formula & space group & system & observed & functional & remark & result \\
\hline
AlScYZn & #216 & - & - & HISS & - & theoretical band gap 0.0 eV \\
ZnBeTeS & #6 & - & - & DFT-PBEsol & - & shear modulus (Hill average) 36.75 GPa; Young's modulus (Hill average) 93.18 GPa; highest zone-centre vibration of the computed cell 524.0 cm⁻¹; energy of mixing from BeZnTe2 and BeZnS2 in the Pmn21 structure 78.49 meV/atom; Poisson's ratio (Hill average) 0.268; longitudinal speed of sound in a polycrystal 4.940 km/s \\
Ga2In & #141 & - & - & DFT-PBEsol & - & volume 21 Å³/atom \\
Sr4SSe3 & #123 & - & - & DFT-PBEsol & - & hole mass (harmonic mean over directions) 0.427 m_e; shear modulus (Hill average) 30.41 GPa; Young's modulus (Hill average) 75.07 GPa; elastic constant C11 85.28 GPa; elastic constant C12 40.22 GPa \\
TlBi2O4F & #12 & - & - & DFT-PBEsol & - & static dielectric constant 40 \\
Hf3ScO2S2 & #156 & - & - & BEEF-vdW & - & density of states within about 0.2 eV of the Fermi level 0.575 states/eV per atom \\
TiLaAs & #129 & - & - & HSEsol & - & lowest optical phonon at the zone centre (negative if imaginary) 89.82 cm⁻¹ \\
Ac2SeSBr2 & #115 & biaxial ε∥ = +1%, (001) plane & - & DFT-PBEsol & - & static dielectric constant 14 \\
BiCuAg & #107 & - & - & DFT (LDA) & - & density of states within about 0.2 eV of the Fermi level 0.274 states/eV per atom; mean Fermi velocity 11.27 10⁵ m/s \\
GaVF6 & #148 & biaxial ε∥ = +1.5%, (0001) plane & - & HSE12s & - & net magnetic moment 0.2 μB/atom \\
Pb3SnSe3Te & #160 & - & - & DFT-r2SCAN & - & formation energy -0.5 eV/atom \\
ScGaLi2O4 & #82 & - & - & TASK & doubtful & hole mass (harmonic mean over directions) 7.225 m_e \\
Pt5S3Se5Te2 & #156 & - & - & r²SCAN+rVV10 & - & density of states within about 0.4 eV of the Fermi level 0.241 states/eV per atom \\
Ti4Al2O11 & #2 & - & - & DFT-PBEsol & doubtful & mean electron effective mass 2.72 m_e \\
HgCu2BrCl2I & #1 & - & - & GFN1-xTB (tight binding) & doubtful & hole mass (harmonic mean over directions) 4.832 m_e \\
Zr2N2Te & #194 & 5 GPa & - & SevenNet-0 (machine-learned potential) & - & lowest optical phonon at the zone centre (negative if imaginary) 64.52 cm⁻¹ \\
CoTiO3 & R-3 & - & ordered moment = 3.08 μB (for Co, at 1.5 K, by neutron diffraction, on a powder) & DFT-PBEsol & - & density of states within about 0.2 eV of the Fermi level 0.667 states/eV per atom; spin polarisation near the Fermi level -100 %; largest spin moment on one atom 2.489 μB \\
NiAgBi2 & P-3m1 & - & - & DFT-r2SCAN & - & lattice constant a 4.303 Å; lattice constant c 5.631 Å; density 10.75 g/cm³; mean distance to the nearest neighbour 2.756 Å; mean distance from Ni to its 8 nearest neighbours 2.756 Å \\
zirconium silicon selenide & #129 & - & - & DFT-r2SCAN & - & elastic constant C44 68.24 GPa; highest zone-centre vibration of the computed cell 380.7 cm⁻¹; Poisson's ratio (Hill average) 0.174; longitudinal speed of sound in a polycrystal 5.224 km/s; transverse speed of sound in a polycrystal 3.283 km/s; elastic Debye temperature 402.7 K \\
KRbSe5 & #8 & - & - & DFT-HSE06 & - & theoretical smallest direct gap 1.637 eV \\
Cd3ZnTe4 & #121 & - & - & GLLB-SC & - & theoretical smallest direct gap 1.429 eV \\
GaAu2Ti & #194 & - & - & r²SCAN+SOC & - & volume 17 Å³/atom \\
GaAl3Fe2 & #5 & biaxial ε∥ = +1%, (001) plane & - & DFT-r2SCAN & - & volume 13 Å³/atom \\
HSbS2 & C2/m & +0.8% biaxial strain in the (010) plane & - & BEEF-vdW & - & volume 24 Å³/atom \\